Simulation summary

When hexagonal Al2Gd (P6/mmm) is calculated with GGA-PBEsol, the net moment is 2.4 μB per atom. Experimentally, Al2Gd (C15, Fd-3m) has a saturation moment per atom of 2.33 μB.

When trigonal VHfTe4 (P-3m1) (superlattice with 2/2 periodicity) is calculated with rVV10, the net moment is 0.2 μB per atom.

When monoclinic Co8RhIr (P21/m) (superlattice with 2/2 periodicity) is calculated with r²SCAN, the net moment is 1.6 μB per atom.

When orthorhombic Cu2Co (Cmcm) is calculated with SCAN+rVV10, the net moment is 0.6 μB per atom.

We ran GGA-PBEsol on tetragonal CuPdPtCo2Si (P-4m2) (superlattice with 2/2 periodicity) and found that its net moment is 0.4 μB per atom.

When trigonal Ni3PdCo2 (P3m1) is calculated with r²SCAN, the net moment is 1.0 μB per atom.

When TiNbCu4Al2 (P4/mmm) (1 + 1 superlattice) is calculated with r²SCAN, the net moment is 0.1 μB per atom.

When L12 Pt3Co is calculated with GGA-PBEsol, the net moment is 0.7 μB per atom. When it is measured, the saturation moment per atom is 0.61 μB.

When cubic AlFe2Hf (Fm-3m) is calculated with AM05, the net moment is 0.2 μB per atom.

We ran HSE12s on tetragonal InCuTb2C (P4/mmm) and found that its net moment is 2.5 μB per atom.

We ran r²SCAN on orthorhombic Pb3FeMn2 (Cmmm) and found that its net moment is 1.5 μB per atom.

We ran r²SCAN on TiCoPdIn (P4/nmm) and found that its net moment is 0.2 μB per atom.

When rhombohedral Pt3Ni3Mo2 (R-3m) (superlattice with 1/1 periodicity) is calculated with GGA-PBEsol (remark: doubtful), the net moment is 0.3 μB per atom.

When rhombohedral Pt3Co3Ru2Nb4 (R-3m) (superlattice with 2/2 periodicity) is calculated with TASK, the net moment is 0.6 μB per atom.

When monoclinic Pt2Fe2V (C2/m) is calculated with r²SCAN (remark: doubtful), the net moment is 0.9 μB per atom.

When tetragonal FeV2 (I4/mmm) is calculated with DFT-LDA, the net moment is 0.0 μB per atom.

We ran MS-B86bl on rhombohedral ErKO2 (R-3m) and found that its net moment is 0.8 μB per atom.

We ran GGA-PBEsol on trigonal GaFe2 (P-3m1) and found that its net moment is 1.5 μB per atom.

We ran HSE on cubic Fe2NbMg (Fm-3m) and found that its net moment is 1.3 μB per atom.

We ran DFT-LDA on hexagonal Co2Mn2SiGe (P-6m2) (superlattice with 1/1 periodicity) and found that its net moment is 0.8 μB per atom.

When tetragonal Cr4AsP (P4/mmm) (superlattice with 1/1 periodicity) is calculated with PBEsol+SOC (remark: not the ground state), the net moment is 1.2 μB per atom.

We ran r2SCAN+SOC on MnFeAl4 (P4/mmm) and found that its net moment is 0.5 μB per atom.

When hexagonal Pd6CoZn (P-6m2) (superlattice with 1/1 periodicity) is calculated with AM05, the net moment is 0.4 μB per atom.

We ran HSE on monoclinic NiPdFe3Mn (Pm) and found that its net moment is 2.3 μB per atom.

We ran GGA-PBEsol on orthorhombic Ni3Cu3Ti4 (Cmmm) (superlattice with 1/1 periodicity) and found that its net moment is 0.1 μB per atom.

When orthorhombic Co2TiTa (Pmmm) (superlattice with 3/3 periodicity) is calculated with r²SCAN, the net moment is 0.7 μB per atom.

When tetragonal GaNiPt2 (I4/mmm) is calculated with PBEsol+SOC, the net moment is 0.1 μB per atom.

When MoCoRhGa (P4/nmm) (1 + 1 superlattice) is calculated with mBEEF, the net moment is 0.3 μB per atom.

When hexagonal AuCeGe (P63mc) is calculated with HSE, the net moment is 0.3 μB per atom.

When orthorhombic MnLi2Br4 (Cmmm) is calculated with HSE, the net moment is 0.7 μB per atom.

We ran HSE12 on Co3Ni (P4/mmm) and found that its net moment is 1.6 μB per atom.

When orthorhombic NiCo4 (Immm) is calculated with MVS, the net moment is 1.6 μB per atom.